## Co3 Ge1 Ru1 Si3 [R3, No. 146]
PET-OMat-S (machine-learned potential) results
volume: 11.9 Å^3/atom

## Ag1 Al7 [Cmmm, No. 65]
DFT (PBEsol) results
volume: 16.3 Å^3/atom

## ordered Ga0.625Al0.375As [Amm2, No. 38]
DFT (PBEsol) results
volume: 22.7 Å^3/atom

## Y2Pt3Cu [R-3m]
DFT (PBEsol) results
volume: 17.6 Å^3/atom

## Pb3CdSTe3 [Amm2]
hybrid DFT (HSE06) results
volume: 33.1 Å^3/atom

## Mg2 O6 Sr1 Te1 [R-3, No. 148], pressurized to 7.5 GPa
r2SCAN+D4 results
volume: 12.0 Å^3/atom

## Ruddlesden–Popper antiperovskite Li7O2Br3
DFT (r2SCAN) results
volume: 13.8 Å^3/atom
experiment: volume 14.66 Å³/atom (diffraction)

## ordered In0.5Al0.5P0.25As0.75 [P-4m2, No. 115]
PET-MAD-S 1.6+D3(BJ) (machine-learned potential) results
volume: 24.5 Å^3/atom

## Hf2 Mo1 Pt1 [P4/mmm, No. 123]
AM05 results
volume: 17.5 Å^3/atom

## PdIn2 [I4/mcm], +1.6% biaxial strain in the (100) plane
hybrid DFT (HSE06) results
volume: 20.8 Å^3/atom

## C1 Hf3 N3 Ta1 [P3m1, No. 156]
DFT (PBEsol) results
volume: 11.3 Å^3/atom

## Au1 F6 K1 [R-3m, No. 166]
DFT (PBEsol) results
volume: 15.7 Å^3/atom
experiment: volume 14.83 Å³/atom (diffraction)

## ordered AuSI0.75Br0.25 [P1, No. 1]
HSE06+D3(BJ) results
volume: 26.0 Å^3/atom

## ordered AlAs0.5Sb0.5 [I-42d, No. 122], under biaxial strain of +2.4% in the (001) plane
DFT (r2SCAN) results
volume: 26.6 Å^3/atom

## BaAu2AlGe [F222]
r2SCAN+rVV10 results
volume: 22.7 Å^3/atom

## Al1 As4 B1 In2 [Amm2, No. 38]
PET-OMAD-S (machine-learned potential) results
volume: 22.8 Å^3/atom

## Na2 O6 Te1 Ti1 [Fm-3m, No. 225]
mBEEF results
volume: 11.2 Å^3/atom

## YCoH6 [R-3m]
TPSS results
volume: 7.2 Å^3/atom

## antiperovskite Sr3SnO [Pm-3m]
DFT (r2SCAN) results
volume: 27.3 Å^3/atom

## Ba1 F8 Pb2 Ra1 [P4/mmm, No. 123]
hybrid DFT (HSE06) results
volume: 19.2 Å^3/atom

## In2Ga5N7 [R3m]
DFT (r2SCAN) results
volume: 12.5 Å^3/atom

## MgCd2HgTe4 [Pm], at 4 GPa
hybrid DFT (HSE06) results
volume: 32.1 Å^3/atom

## F8 Mg1 Y2 [C2/m, No. 12], ε_[010] = +3%, uniaxial
DFT (LDA) results
volume: 12.6 Å^3/atom

## Ca1 Rh1 Sn5 [P4/mmm, No. 123]
OFR2 results
volume: 23.7 Å^3/atom